Q: What does DFT-HSE06 give for the neutral scandium self-interstitial in Sc<sub>4</sub>GeSe<sub>3</sub> (I4/mmm, no. 139) (32-atom cell, from the pure elements) (remark: doubtful: it includes the strain energy of another functional's geometry)?
A: The formation energy is 4.66 eV.

Q: What does DFT-HSE06 give for a (10-10)-oriented surface of zirconium germanide (Zr<sub>2</sub>Ge) (P-62m, no. 189) (6.4 Å film)?
A: The work function is 3.76 eV.

Task: estimate the r²SCAN-L result for intermetallic Ti<sub>5</sub>Ni<sub>6</sub>Al (Immm, no. 71).
Answer: density of states within about 0.4 eV of the Fermi level 1.093 states/eV per atom

Q: What does DFT-PBEsol give for oxygen-site phosphorus (next to 2 Ni) in yttrium nickel oxide (Y<sub>2</sub>Ni<sub>2</sub>O<sub>7</sub>) (Fd-3m, no. 227) (1 in 28) (remark: doubtful: the moment doesn't fit the electron count, so bands are partly filled on this k-mesh)?
A: The net spin moment of the cell is 4.889 μB and the largest spin moment on one atom is 0.653 μB.

Q: What does HISS give for a (100)-oriented surface of yttrium platinum gallium germanide (YPt<sub>2</sub>GaGe) (P4/nmm, no. 129) (6.2 Å film)?
A: The theoretical band gap is 0.00 eV.

Task: estimate the evGW0@r²SCAN result for germanium-site selenium in rutile germania (P4<sub>2</sub>/mnm, no. 136) (12.5% Se).
Answer: theoretical widest gap near the Fermi level 3.311 eV and theoretical gap between filled and empty levels 3.311 eV
Experimentally, undoped GeO2 (rutile, P42/mnm) has a band gap of 4.68 eV (10 K, optical absorption).

Q: What does DFT-r2SCAN give for a (110)-oriented surface of intermetallic RhSn<sub>4</sub> (Ccce, no. 68) (11.1 Å film)?
A: The surface energy is 0.71 J/m².

Task: estimate the DFT-r2SCAN result for the (100) surface of CrRh (Cmmm) (11.4 Å film).
Answer: work function 4.82 eV

Q: What does DFT-r2SCAN give for the neutral fluorine vacancy in barium calcium fluoride (Ba<sub>3</sub>CaF<sub>8</sub>) (I4/mmm, no. 139) (24-atom cell)?
A: The theoretical widest gap near the Fermi level is 5.647 eV and the theoretical gap between filled and empty levels is 0.643 eV.

Task: estimate the vdW-DF-cx result for a (100)-oriented surface of CdHg<sub>4</sub>Se<sub>4</sub>Te (I-4m2, no. 119) (6.6 Å film).
Answer: ionization potential 5.13 eV

Q: What does DFT-HSE06 give for Te substituting for Al in 2H-CuAlO2 (P63/mmc) (1 in 8)?
A: The theoretical widest gap near the Fermi level is 1.979 eV and the theoretical gap between filled and empty levels is 0.000 eV.

Task: estimate the evGW0@r²SCAN result for rubidium hydrosulfide (RbHS) (P2<sub>1</sub>/m, no. 11).
Answer: theoretical band gap 5.88 eV

Task: estimate the DFT-r2SCAN result for the (11-20) surface of Y3PSe2 (P-3m1) (8.0 Å film).
Answer: work function 2.95 eV

Task: estimate the DFT-HSE06 result for a neutral O interstitial in KTaO3 (Pm-3m) (40-atom cell).
Answer: theoretical widest gap near the Fermi level 3.143 eV and theoretical gap between filled and empty levels 3.143 eV
As measured, undoped KTaO3 (Pm-3m) has a band gap of 3.6 eV (powder, diffuse reflectance absorption spectroscopy).

Q: What does DFT-r2SCAN give for a (101)-oriented surface of intermetallic Ca<sub>5</sub>PdAg<sub>4</sub> (P4/mmm, no. 123) (14.1 Å film)?
A: The surface energy is 0.80 J/m².

Q: What does BEEF-vdW give for a nanosheet of FeGeOSe (Pca2<sub>1</sub>, no. 29) (1 layer) (remark: not the ground state)?
A: The cleavage energy is 0.23 J/m².

Q: What does DFT-HSE06 give for the (100) surface of V5Mo (C2/m) (11.0 Å film) (remark: doubtful: it includes the strain energy of another functional's geometry)?
A: The surface energy is 2.93 J/m².

Q: What does DFT-r2SCAN give for the (110) surface of Li2PtAl (F-43m) (10.6 Å film)?
A: The surface energy is 1.09 J/m².

Q: What does DFT-r2SCAN give for bromine-site selenium in titanium oxybromide (TiOBr) (Pmmn, no. 59) (1 in 8) (remark: doubtful: it includes the strain energy of another functional's geometry)?
A: The substitution energy is 0.60 eV.

Q: What does GAM give for the neutral sulfur vacancy in defect chalcopyrite HgAl<sub>2</sub>S<sub>4</sub> (35-atom cell)?
A: The theoretical widest gap near the Fermi level is 2.084 eV and the theoretical gap between filled and empty levels is 2.084 eV.

Task: estimate the DFT-r2SCAN result for the neutral tin vacancy (next to 4 Si) in SnSi<sub>4</sub>C (Cm, no. 8) (36-atom cell, from the pure elements).
Answer: formation energy 1.02 eV

Task: estimate the MACE-MPA-0 (machine-learned potential) result for the neutral bismuth vacancy in strontium aluminum bismuth oxide (Sr<sub>2</sub>AlBiO<sub>6</sub>) (P2<sub>1</sub>/c, no. 14) (40-atom cell, from the pure elements).
Answer: formation energy 7.60 eV

Task: estimate the DFT-HSE06 result for Cd<sub>9</sub>Hg<sub>6</sub>TeSe<sub>14</sub> (Cm, no. 8).
Answer: theoretical widest gap near the Fermi level 0.740 eV and theoretical gap between filled and empty levels 0.740 eV

Q: What does DFT-HSE06 give for platinum-site tungsten in A15 Nb<sub>3</sub>Pt (1 in 8)?
A: The density of states within about 0.4 eV of the Fermi level is 0.741 states/eV per atom.

Q: What does DFT-r2SCAN give for neutral oxygen in an interstitial position in intermetallic BaMg<sub>2</sub>AgIn (I4mm, no. 107) (45-atom cell)?
A: The density of states within about 0.4 eV of the Fermi level is 0.629 states/eV per atom.

Task: estimate the DFT-HSE06 result for the (001) facet of manganese carbonate (#13) (11.6 Å thick) (remark: not the ground state).
Answer: theoretical band gap 4.64 eV

Task: estimate the DFT-PBEsol result for Cl substituting for O (4-fold site) in Ca5Ir3O12 (P-62m) (1 in 24).
Answer: substitution energy 1.53 eV

Task: estimate the DFT-HSE06 result for the neutral bromine vacancy (site 1 of 3) in silver lead bromide (AgPbBr<sub>3</sub>) (Pm, no. 6) (35-atom cell, from the pure elements) (remark: doubtful: it includes the strain energy of another functional's geometry).
Answer: formation energy 2.71 eV

Q: What does HISS give for intermetallic Ir<sub>4</sub>Rh<sub>6</sub>Ni<sub>3</sub>Pt (P1, no. 1)?
A: The density of states within about 0.4 eV of the Fermi level is 0.765 states/eV per atom and the energy of mixing from Ir2Rh3Pt2 and Ir2Rh3Ni2 in the C2/m structure is -1.851 meV/atom.

Q: What does DFT-r2SCAN give for a (11-20)-oriented surface of cobalt nickel indium antimonide (CoNi<sub>2</sub>InSb) (P-6m2, no. 187) (8.2 Å film)?
A: The density of states within about 0.2 eV of the Fermi level is 0.632 states/eV per atom, the spin polarisation near the Fermi level is -17.97 % and the largest spin moment on one atom is 1.595 μB.

Task: estimate the DFT (LDA) result for a neutral aluminum-on-indium antisite in indium gallium aluminum selenide (In<sub>4</sub>Ga<sub>3</sub>AlSe<sub>8</sub>) (P-42m, no. 111) (32-atom cell).
Answer: density of states within about 0.4 eV of the Fermi level 0.148 states/eV per atom

Task: estimate the DFT-PBEsol result for tellurium-site selenium in IST (In<sub>3</sub>SbTe<sub>2</sub>) (C2/m, no. 12) (1 in 10).
Answer: density of states within about 0.4 eV of the Fermi level 0.309 states/eV per atom